PET-OMAD-S (machine-learned potential) run on CaPtSiN [No. 129] finished: bulk modulus = 127 GPa
HSE06+D3(BJ) run on ZrTa3Si4Te4 [No. 107] finished: volume = 19.7 Å³ per atom
r2SCAN meta-GGA run on InGa5ScSb7 [R3m], on the lattice of InGa5AlSb7 finished: mean distance to the nearest neighbour = 2.658 Å, mean distance from the Sc site to its 4 nearest neighbours = 2.796 Å
HISS+SOC run on Zn3PBrI2 [No. 6] finished: calculated band gap = 3.25 eV
r2SCAN+D3(BJ) run on Bi2Te3-type In2Te3, -2.4% uniaxial strain along [0001] finished: lattice constant a = 4.287 Å, lattice constant c = 28.70 Å, density = 6.679 g/cm³, mean distance to the nearest neighbour = 2.932 Å, shortest distance from In to its first shell of neighbours = 2.881 Å, longest distance from In to its first shell of neighbours = 3.138 Å [observed: In2Te3 (tetradymite type, R-3m): a = 4.27, c = 29.65 Å (high-pressure phase); unstrained In2Te3 (F-43m): density 5.8 g/cm³]
PET-OMAD-S+D3(BJ) (machine-learned potential) run on BeCdHgSe3 [No. 8] finished: shear modulus (Hill average) = 20.41 GPa, Young's modulus (Hill average) = 55.19 GPa, Poisson's ratio (Hill average) = 0.352, longitudinal speed of sound in a polycrystal = 3.656 km/s, transverse speed of sound in a polycrystal = 1.746 km/s, elastic Debye temperature = 205.2 K
GGA-PBEsol run on CaWO4 [I41/a] finished: mean electronic relative permittivity = 3.930, long-wavelength refractive index (mean over directions) = 1.982, birefringence (extraordinary less ordinary index) = 0.021 [observed: electronic permittivity 3.5 (single crystal, along c), refractive index 1.918 (scheelite, at 589 nm), size of the birefringence 0.016 (scheelite, single crystal, at 589 nm)]
r2SCAN+rVV10 run on GeCrTe3 [No. 148] finished: volume = 28.3 Å³ per atom [observed: volume 27.36 Å³/atom (270 K, diffraction)]